Computed values

| Compound | Symmetry | Case | experimental value | Theory | Remark | Result |
|---|---|---|---|---|---|---|
| Lu2VAsS8 | I-4m2, No. 119 | - | - | SevenNet-0 (machine-learned potential) | - | isotropic shear modulus μ (Hill approximation) 10.82 GPa; Young's modulus (Voigt–Reuss–Hill average) 29.81 GPa; maximum phonon frequency at Γ (simulation cell) 459.3 cm-1; Poisson's ratio (Voigt–Reuss–Hill average) 0.378; polycrystalline longitudinal sound velocity 3.611 km/s; shear sound speed (polycrystalline) 1.602 km/s |
| BiSbTe3 | R3m, No. 160 | nanosheet, layer count 1 | - | PBE+D3(BJ) | - | electron band mass 0.10 m_0 |
| Ge2SiN4(010) | P21/m, No. 11 | 6.1 Å slab | - | DFT (PBEsol) | - | surface energy γ 2.28 J m⁻² |
| tetragonal BaTiO3 | - | neutral titanium vacancy (VTi), 30-atom simulation cell | - | DFT (PBEsol) | - | average displacement of first-nearest-neighbor atoms away from the defect site 0.186 angstrom; largest displacement of a host atom 0.262 angstrom |
| alpha-cristobalite-like CO2(001) | P41212, No. 92 | 8.5 Å slab | - | B3LYP | - | ionisation energy 10.70 eV |
| NiFeSb | R3m, No. 160 | neutral antimony vacancy (VSb), 24-atom supercell, referenced to the pure elements | - | r2SCAN+rVV10 | doubtful: it includes the strain energy of another functional's geometry | formation energy E_f 3.86 eV |
| perovskite YCrO3(100) | - | 5.5 Å slab | - | PET-OMat-S (machine-learned potential) | not the ground state | surface energy γ 1.46 J m⁻² |
| příbramite (CuSbSe2) | Pnma, No. 62 | (010) face, 10.1 Å slab | CuSbSe2 (Pnma): electron affinity 3.84 eV (hydrazine solution-processed film, from valence band edge plus gap) | DFT (PBEsol) | - | E_vac − E_CBM 4.28 eV |
| Y4SbAsS3 | P-6m2, No. 187 | - | - | optB88-vdW | - | maximum phonon frequency at Γ (simulation cell) 350.5 cm-1; energy of mixing ΔE_mix (reference states: Y4As2S3 and Y4Sb2S3, both in space group P-6m2) 19.64 meV atom⁻¹ |
| SnC | - | sheet | - | DFT (PBEsol) | - | E_vac − E_CBM 3.48 eV |
| MnFeNi2(110) | Pmmm, No. 47 | 4.0 Å slab | - | MEAM (force field) | not the ground state | surface energy γ 1.86 J m⁻² |
| Si3C5 | Cm, No. 8 | - | - | HSE06@PBE | doubtful: the step to a band edge, which was taken from another method's bands, may not hold here | calculated Eg 0.98 eV |
| ScVC2 | R-3m | (10-10) surface, 3.5 Å film | - | DFT (PBE) | - | average DOS within approximately ±0.2 eV of the Fermi level 0.681 states/eV per atom |
| SrPbHf2O6 | I-42m, No. 121 | substitutional scandium on the hafnium site (ScHf), site fraction 1/8 | - | DFT (PBEsol) | - | a 5.721 angstrom; lattice constant c 8.276 angstrom; ⟨d⟩ from the doped site to its 6 NNs 2.090 angstrom; relative change in mean atomic volume -0.550 % |
| willemite-II Si3N4 | I-43d | In substituting for Si, 1 in 12 | - | DFT (PBE) | doubtful | total spin moment per cell 0.006 Bohr magnetons; maximum site-projected spin moment 0.000 Bohr magnetons |
| CsCaCl3 | Cmmm | neutral Cs vacancy, under -1.5% of biaxial strain in the (110) plane (on the ordered crystal's own axes), 30-atom cell, from the pure elements | - | DFT (PBE) | - | formation energy E_f 5.37 eV |
| TiGeSi(001) | C2/c, No. 15 | 8.7 Å slab | - | PW91 | doubtful: it includes the strain energy of another functional's geometry | surface energy γ 1.66 J m⁻² |
| BaPb2Zn3O6 | C2, No. 5 | - | - | MACE-MPA-0 (machine-learned potential) | - | ΘD (elastic) 236.8 K |
| Mg3Sc | Pm-3m, No. 221 | substitutional cadmium on the magnesium site (CdMg), site fraction 1/24 | - | DFT (PBE) | doubtful: it includes the strain energy of another functional's geometry | substitutional energy -0.22 eV |
| MnP-type PdSi | - | - | formation enthalpy -57.8 kJ/mol | DFT (PBEsol) | - | ΔEf -0.63 eV/atom |
| wurtzite MgTe(10-10) | - | 16.0 Å slab | - | HSE06@PBE | - | E_vac − E_CBM 3.15 eV |
| Hf2Ga(101) | I4/mcm, No. 140 | 8.3 Å slab | - | DFT (PBEsol) | - | average DOS within approximately ±0.2 eV of the Fermi level 0.982 states/eV per atom |
| ZrSe2 | P63/mmc, No. 194 | - | - | PBE+D3(BJ) | - | volume per atom 24.4 Å3/atom |
| Ga6Al5InAs3Sb9 | Cm, No. 8 | - | - | DFT (r2SCAN) | - | ΔEf -0.30 eV/atom |
| Cd5SSe2Te2 | R3m, No. 160 | - | - | PBE+D3 | - | calculated Eg 0.00 eV |
| ordered Ga0.2Al0.8P | I-4m2, No. 119 | - | - | DFT (PBE) | without LO-TO splitting | top zone-centre optical mode 467 cm-1 |
| LaAgAl3(100) | I4mm, No. 107 | 10.9 Å slab | - | DFT-LDA | - | work function φ 4.13 eV |
| Sn2Si3CGe4(010) | Imm2, No. 44 | 7.9 Å slab | - | DFT (PBEsol) | - | work function φ 4.73 eV |
| beta-Sn3N4 | - | - | Sn3N4 (Fd-3m): band gap 1.6 eV (powder, soft X-ray absorption and emission spectroscopy) | SCAN | - | calculated lowest direct band-gap energy E_dir 0.192 eV |
| cubic AlAs(110) | - | 6.0 Å slab | bulk AlAs (F-43m): smallest direct gap 3.13 eV | HSE06@PBE | - | calculated lowest direct band-gap energy E_dir 1.217 eV |
| MnP-type IrSi(100) | - | 8.3 Å slab | - | DFT (PBE) | - | calculated Eg 0.00 eV |
| W2Ta(10-10) | P-3m1, No. 164 | 15.8 Å slab | - | DFT (r2SCAN) | doubtful: it includes the strain energy of another functional's geometry | surface energy γ 3.63 J m⁻² |